First-principles data

rhombohedral cadmium selenide [No. 160]
functional: PET-MAD-S 1.6 (machine-learned potential)
lattice thermal conductivity (κ$_{xx}$ + κ$_{yy}$ + κ$_{zz}$)/3 at room temperature: 6.518 W/m·K
in-plane (⊥ c) lattice thermal conductivity at room temperature: 6.689 W/m·K
phonon thermal conductivity along the c-axis at room temperature: 6.178 W/m·K
isotopically pure lattice thermal conductivity κ$_{pure}$ at room temperature, averaged over x, y and z: 6.655 W/m·K
experiment: CdSe (P63mc): thermal conductivity 9 W/(m K) (300 K, approximate); CdSe (hexagonal, point group 6mm, P63mc): thermal conductivity 6.2 W/(m K) (single crystal, in the basal plane, 293 K), thermal conductivity 6.9 W/(m K) (single crystal, along c, 293 K)

rhombohedral AsCuSSi [No. 160]
functional: DFT-r2SCAN
remark: doubtful
lattice thermal conductivity (κ$_{xx}$ + κ$_{yy}$ + κ$_{zz}$)/3 at room temperature: 14.51 W/m·K
phonon thermal conductivity along the c-axis at room temperature: 11.12 W/m·K
isotopically pure lattice thermal conductivity κ$_{pure}$ at room temperature, averaged over x, y and z: 14.69 W/m·K

HfTiSi2O8 [C222], -0.75% uniaxial strain along [010]
functional: PET-MAD-S 1.6+D3(BJ) (machine-learned potential)
lattice thermal conductivity (κ$_{xx}$ + κ$_{yy}$ + κ$_{zz}$)/3 at room temperature: 3.681 W/m·K
isotopically pure lattice thermal conductivity κ$_{pure}$ at room temperature, averaged over x, y and z: 3.686 W/m·K

C40 CrSi2 [P6222], at 10 GPa
functional: PET-OMat-S (machine-learned potential)
lattice thermal conductivity (κ$_{xx}$ + κ$_{yy}$ + κ$_{zz}$)/3 at room temperature: 27.21 W/m·K
in-plane (⊥ c) lattice thermal conductivity at room temperature: 25.58 W/m·K
phonon thermal conductivity along the c-axis at room temperature: 30.46 W/m·K
isotopically pure lattice thermal conductivity κ$_{pure}$ at room temperature, averaged over x, y and z: 28.58 W/m·K
experiment: CrSi2 (P6222) at ambient pressure: thermal conductivity 10.6 W/(m K) (293 K), thermal conductivity 10.5 W/(m K) (single crystal, in the basal plane, 300 K, less the electrons' part), thermal conductivity 14.5 W/(m K) (single crystal, along c, 300 K, less the electrons' part)